DFT results

According to PET-OMAD-S (machine-learned potential), ordered W0.375Mo0.625 [C2] ((001) in-plane biaxial strain of +2.4%) has an average volume per atom of 15.9 Å3/atom.
At the mBJ level, SrPb2Zr3O9 [Amm2] shows a calculated energy gap of 4.39 eV.
At the PET-OMat-S+D3(BJ) (machine-learned potential) level, Ga2B2AsPSb2 [Pm] shows an average volume per atom of 19.7 Å3/atom.
According to PBE0@PBE, Ga2AlN3 [Cc] ((001) in-plane biaxial strain of -1%) has a calculated energy gap of 4.34 eV. As measured, Ga2AlN3 (alloy, P63mc) has a band gap of 4.09 eV (film, photoluminescence peak).
At the GGA-PBEsol level, LiAgCuTe2 [C2/m] shows a unit-cell parameter a of 8.129 Å, a cell length b of 7.175 Å, a length of lattice vector c of 5.345 Å, a mass density of 5.693 g cm⁻³, a mean nearest-neighbour distance of 2.695 Å and a conventional unit cell angle β of 125.8 °.
According to GGA-PBEsol, TiAl [P4/nmm] has a lowest ω_opt(Γ) (< 0 if imaginary) of 106.8 cm^-1.
According to rev-vdW-DF2, PbSiCSn [R3m] (at 1.5 GPa) has an average volume per atom of 20.4 Å3/atom.
At the r²SCAN level, Sr2FeNbO6 [P4/mmm] (remark: not the ground state) shows a density of states within about 0.2 eV of the Fermi energy of 0.123 states/eV per atom, a spin polarization near the Fermi level of -40.52 % and a largest local spin magnetic moment μ_spin of 3.796 μB.